SnSi5 (space group I-4m2) was studied in LAK, where its average volume per atom equals 23 Å3/atom.
When Hf1 Si1 (Pnma) is measured, the formation enthalpy is -142 kJ/mol, or -0.737 eV/atom (298 K). Hf1 Si1 (space group Cmcm) was studied in r2SCAN meta-GGA (remark: doubtful: it includes the strain energy of another functional's geometry), where its heat of formation equals -0.5 eV/atom.
Within DFT (PBE), HfZrO4 (space group P21) (-0.8% biaxial strain in the (100) plane) is found to have an E_strained − E_unstrained of 2.048 meV per atom and a half-trace of the in-plane stress tensor (compression negative) of -3.205 GPa.
Experiment gives B6 Ce1 (Pm-3m) a highest zone-centre phonon of 1271 cm⁻¹ (single crystal, 300 K, Raman scattering). B6 Ce1 (space group Pm-3m) was studied in r2SCAN meta-GGA (remark: without LO-TO splitting), where its highest-frequency Γ mode without LO–TO splitting equals 1303 1/cm.
Ba2LaTaO6 (space group C2/m) (+2% biaxial strain in the (001) plane) was studied in PET-OMAD-S (machine-learned potential), where its average volume per atom equals 16 Å3/atom.
Se1 V1 (space group Cmcm) was studied in DFT (PBEsol), where its max. atomic spin moment ms equals 1.951 μ_B.
Ge2 Ni3 Pt2 Si3 (space group P3m1) was studied in SCAN, where its DOS near EF (about ±0.2 eV) equals 0.439 states/eV per atom.
Be (space group P63/mmc) was studied in DFT (PBE), where its bulk resistivity × MFP, c direction equals 25.12 10⁻¹⁶ Ω m².